Within r²SCAN+rVV10, Ge3BrI5 (space group P3m1) is found to have a computed largest gap near E_F of 1.877 eV and a computed E_LUMO − E_HOMO of 1.877 eV. Within HSE06@PBE, Ge2Si5C (space group I-4) is found to have a computed largest gap near E_F of 0.876 eV and a computed E_LUMO − E_HOMO of 0.876 eV. N substituting for O (site 1 of 2) in Ga3AlO6 (space group R3) (8.33% N) was studied in HSE06@PBE (remark: doubtful), where its computed largest gap near E_F equals 2.198 eV. When Al0.5Ga1.5O3 (alloy, monoclinic beta, C2/m) is measured, the band gap is 5.15 eV (film, XPS energy loss onset). Within HSE06@PBE, a substitutional Al impurity at the Pb site (Al_Pb) in a sheet of lead monoxide (25% Al doping) is found to have a computed largest gap near E_F of 2.587 eV, a computed E_LUMO − E_HOMO of 1.137 eV, a net spin magnetisation per cell of 1 Bohr magnetons and a largest local spin magnetic moment μ_spin of 0.152 Bohr magnetons. A neutral missing Mn atom (v_Mn) in rutile manganese difluoride (periodic cell with 24 atoms) was studied in MS2 (remark: doubtful: the moment doesn't fit the electron count, so bands are partly filled on this k-mesh), where its computed largest gap near E_F equals 1.055 eV and its computed E_LUMO − E_HOMO equals 0.000 eV. Measurements on undoped MnF2 (rutile, P42/mnm) find a band gap of 9.0 eV. Within PBE+D3, Ga5AlAs6 (space group P3m1) is found to have a computed largest gap near E_F of 0.510 eV and a computed E_LUMO − E_HOMO of 0.510 eV. A substitutional Cd impurity at the Ga site (Cd_Ga) in ordered Ga0.5Al1.5O3 (space group R3) (1 out of 4) was studied in LDA (remark: doubtful: a missing or small moment may come from starting with too little spin, or none), where its computed largest gap near E_F equals 4.215 eV and its computed E_LUMO − E_HOMO equals 0.000 eV. When Ga0.5Al1.5O3 (alloy, R-3c) is measured, the band gap is 7.88 eV (film, XPS energy-loss onset). Within WC, a neutral missing Zn atom (v_Zn) (site 1 of 4) in Cd2Zn4Se3Te3 (space group P3m1) (periodic cell with 36 atoms) is found to have a computed largest gap near E_F of 0.474 eV and a computed E_LUMO − E_HOMO of 0.000 eV. GaAl2Sb3 (space group P3m1) was studied in revTPSS, where its computed largest gap near E_F equals 0.499 eV and its computed E_LUMO − E_HOMO equals 0.499 eV. Within HSE06@PBE, N substituting for O (next to 1 Al and 2 Ga) in GaAlO3 (space group P21) (8.33% N) (remark: doubtful) is found to have a computed largest gap near E_F of 2.807 eV. In the lab, GaAlO3 (alloy, R-3c) shows a band gap of 6.45 eV (film, XPS energy-loss onset). Within PBEsol, Ga2Al5As5Sb2 (space group R3m) is found to have a computed largest gap near E_F of 0.264 eV and a computed E_LUMO − E_HOMO of 0.264 eV. A substitutional S impurity at the N site (S_N) (4-fold site) in AlBN2 (space group Cm) (1 out of 16) was studied in LAK, where its computed largest gap near E_F equals 2.940 eV and its computed E_LUMO − E_HOMO equals 0.000 eV. Within HSE06@PBE, a substitutional N impurity at the O site (N_O) (4-fold site) in monoclinic yttrium orthoniobate (3.12% N doping) is found to have a computed largest gap near E_F of 2.792 eV, a computed E_LUMO − E_HOMO of 2.054 eV, a net spin magnetisation per cell of 1 Bohr magnetons and a largest local spin magnetic moment μ_spin of 0.243 Bohr magnetons. Experiment gives undoped YNbO4 (monoclinic fergusonite, C2/c) a band gap of 4.55 eV (powder, UV-vis diffuse reflectance). Within r2SCAN, a neutral Pb vacancy (6-fold site) in Pb3ZrTi2O9 (space group Pm) (30-atom cell) is found to have a computed largest gap near E_F of 1.394 eV and a computed E_LUMO − E_HOMO of 1.037 eV. Within LDA, a substitutional I impurity at the Se site (I_Se) (site 1 of 3) in ordered In0.25Ga0.75Se0.75S0.25 (space group P3m1) (1 out of 12) is found to have a computed largest gap near E_F of 0.467 eV and a computed E_LUMO − E_HOMO of 0.000 eV. Within MS2, ordered MgGe0.5Si0.5O3 (space group R3) is found to have a computed largest gap near E_F of 4.750 eV and a computed E_LUMO − E_HOMO of 4.750 eV.